Computed values

Within GGA-PBEsol, intermetallic Be2Os [P6_3/mmc] is found to have a volume of 10 Å³ per atom. Within r²SCAN+SOC, intermetallic PtPd2 [Cmmm] (remark: doubtful) is found to have a density of states within about 0.4 eV of the Fermi level of 1.440 states/eV per atom. Within r²SCAN, CuS [P42/mmc] (remark: without LO-TO splitting) is found to have a top optical phonon of 344 cm⁻¹. When CuS (hexagonal, P63/mmc) is measured, the highest zone-centre phonon is 474 cm⁻¹ (film, Raman spectroscopy). Within PBE+D3(BJ), RbCsFCl [P4mm] (remark: doubtful: it includes the strain energy of another functional's geometry) is found to have an energy of formation of -2.4 eV per atom. Within GGA-PBEsol, a sheet of NbS2 is found to have a work function of 6.1 eV. Al3P2As [Imm2] was studied in GGA-PBE, where its density equals 2.777 g/cm³ and its mean distance to the nearest neighbour equals 2.398 Å. Li12Au4SO11 [Amm2] (-0.75% uniaxial strain along [010]) was studied in GGA-PBEsol, where its energy relative to the unstrained cell equals 0.190 meV/atom and its uniaxial stress, positive in tension equals -0.691 GPa. rocksalt CaSe [Fm-3m] (shear strain of +3.38% between the [001] and [110] directions) was studied in GGA-PBEsol, where its lowest optical phonon at the zone centre (negative if imaginary) equals 179.8 cm⁻¹, its mean electronic relative permittivity equals 5.849 and its long-wavelength refractive index (mean over directions) equals 2.418. In the lab, unstrained CaSe (B1, Fm-3m) shows a refractive index of 2.274 (at 589 nm). In the lab, unstrained CaSe (rock-salt, Fm-3m) shows an electronic permittivity of 5.1. An atomically thin sheet of Sn2CO2 (isotropic in-plane strain of +3%) was studied in HSE06@PBE, where its calculated band gap equals 2.1 eV. zinc tin nitride (ZnSnN2) [R3m] (pressurized to 3 GPa) was studied in GGA-PBEsol, where its lattice constant a equals 3.356 Å, its lattice constant c equals 16.22 Å, its density equals 6.679 g/cm³ and its mean distance to the nearest neighbour equals 2.022 Å. Within GGA-PBEsol, ordered ZnS0.5Se0.5 [R3m] is found to have a calculated band gap of 1.4 eV. Within GGA-PBE, V3CN2 [R32] is found to have a calculated band gap of 0.0 eV. ordered Ba0.5Sr0.5HfO3 [P4/mmm] (shear strain of +3% between the [110] and [001] directions) was studied in GGA-PBE (remark: doubtful), where its hole mass (harmonic mean over directions) equals 1.271 m_e. In2GaAs2Sb [P-3m1] (-1.6% biaxial strain in the (0001) plane) was studied in r²SCAN, where its lowest optical phonon at the zone centre (negative if imaginary) equals 58.70 cm⁻¹. potassium niobium oxide (KNbO3) [Pm-3m] was studied in PBE0@PBE, where its calculated band gap equals 4.1 eV. Within GGA-PBEsol, titanium tantalum carbide (TiTaC2) [P2/m] is found to have a density of states within about 0.4 eV of the Fermi level of 0.294 states/eV per atom. ordered Cd0.5Zn0.5H2 [Cmmm] was studied in SevenNet-l3i5 (machine-learned potential), where its shear modulus (Hill average) equals 21.17 GPa and its Young's modulus (Hill average) equals 56.18 GPa. ordered Ta0.5Nb0.5P [P-6m2] was studied in GGA-PBE, where its density of states within about 0.2 eV of the Fermi level equals 0.187 states/eV per atom, its mean Fermi velocity equals 3.297 10⁵ m/s, its shear modulus (Hill average) equals 121.4 GPa, its Young's modulus (Hill average) equals 301.0 GPa, its elastic constant C11 equals 279.5 GPa and its elastic constant C12 equals 112.6 GPa. A sheet of IrBr3 was studied in r²SCAN, where its electron affinity equals 3.9 eV. ordered Hf0.5Zr0.5O2 [P2_1] was studied in r²SCAN (remark: doubtful: it includes the strain energy of another functional's geometry), where its energy of formation equals -3.8 eV per atom. Within PBE+D4, ordered Ga0.5Al0.5As0.5Sb0.5 [P3m1] (under biaxial strain of +2% in the (0001) plane, other dimensions fixed) is found to have an energy relative to the unstrained cell of 9.147 meV/atom and a mean in-plane stress, positive in tension of 2.811 GPa. Within TPSS, hcp Zn [P6_3/mmc] (uniaxial strain ε = +2% along [0001]) is found to have a calculated band gap of 0.0 eV. When unstrained Zn (P63/mmc) is measured, the band gap is 0 eV (a metal, no gap). Within GW (G0W0 from LDA), tetragonal PbTiO3 [P4mm] is found to have a calculated smallest direct gap of 4.045 eV. Within r²SCAN, MnLaTeO6 [Cc] is found to have a net moment of 0.4 μB per atom.